DFT results

We ran r2SCAN on Ni2SnTi (Fm-3m) and found that its V/N is 14 Å³ per atom. In the lab, it shows a volume of 14.11 Å³/atom (diffraction).